DFT results

NbO2 (space group Pa-3)
functional: DFT-r2SCAN
bulk modulus: 272 GPa
measured: NbO2 (tetragonal, I41/a): bulk modulus = 234.19 GPa (296 K, isothermal, Hill average from single-crystal constants, ultrasonic pulse)

WMoO4 (space group P-6m2, No. 187), -3% biaxial strain in the (0001) plane
functional: PET-OMat-S+D3(BJ) (machine-learned potential)
volume: 11.1 Å³/atom

Ca2ZnN2 (space group I4/mmm, No. 139), +2.4% uniaxial strain along [110], other dimensions held
functional: HSE06@PBE
theoretical band gap: 1.79 eV
measured: unstrained Ca2ZnN2 (crystalline Ca2ZnN2, I4/mmm): band gap = 1.6 eV (powder)

Cd4ZnS2Se3 (space group Imm2, No. 44)
functional: DFT-PBEsol
lattice constant a: 4.157 Å
lattice constant b: 20.84 Å
lattice constant c: 5.892 Å
density: 5.310 g/cm³
mean distance to the nearest neighbour: 2.482 Å

Mg2GeSiO6 (space group R3, No. 146)
functional: MACE-MPA-0 (machine-learned potential)
bulk modulus: 176 GPa

HfIr2 (space group Fd-3m, No. 227)
functional: DFT (LDA)
formation energy: -0.69 eV/atom

Cu3Au-type Ni3Pt
functional: vdW-DF2
elastic constant C44: 92.19 GPa
largest spin moment on one atom: 0.707 μB
Poisson's ratio (Hill average): 0.321
longitudinal speed of sound in a polycrystal: 4.599 km/s
transverse speed of sound in a polycrystal: 2.362 km/s
elastic Debye temperature: 332.3 K

GaAlSb2 (space group Cm, No. 8), +1.6% uniaxial strain along [001], other dimensions held
functional: PBE0@PBE
theoretical smallest direct gap: 1.537 eV

Mo3RuNi2Si3 (space group P3m1, No. 156)
functional: DFT-PBEsol
remark: doubtful: it includes the strain energy of another functional's geometry
formation energy: -0.07 eV/atom

NbMoSe4, sheet
functional: PET-OMat-S (machine-learned potential)
formation energy: -0.76 eV/atom

PbTe (space group P6_3/mmc, No. 194)
functional: GFN1-xTB (tight binding)
volume: 30.1 Å³/atom
measured: PbTe (Fm-3m): volume = 33.36 Å³/atom (120 K, diffraction)

Sr2HfTiO6 (space group P4/mmm, No. 123), -1% uniaxial strain along [100]
functional: GLLB-SC
mean electron effective mass: 0.91 m_e

YTaP2Cl2 (space group R-3m, No. 166)
functional: PET-OMat-S (machine-learned potential)
lowest optical phonon at the zone centre (negative if imaginary): -107.1 cm⁻¹

BiScAlN3 (space group P3m1, No. 156)
functional: PET-MAD-S 1.6 (machine-learned potential)
elastic constant C44: 100.6 GPa
Poisson's ratio (Hill average): 0.282
longitudinal speed of sound in a polycrystal: 6.211 km/s
transverse speed of sound in a polycrystal: 3.421 km/s
elastic Debye temperature: 496.4 K

TiC (space group P-6m2, No. 187)
functional: DFT-PBE
formation energy: -0.23 eV/atom
measured: TiC (Fm-3m): formation enthalpy = -183.4 kJ/mol, or -0.9504 eV/atom (298 K)

Ta3NbC4 (space group Pmm2, No. 25), +0.5% uniaxial strain along [001]
functional: DFT (LDA)
density of states within about 0.2 eV of the Fermi level: 0.791 states/eV per atom
energy relative to the unstrained cell: 0.410 meV/atom
uniaxial stress, positive in tension: 2.327 GPa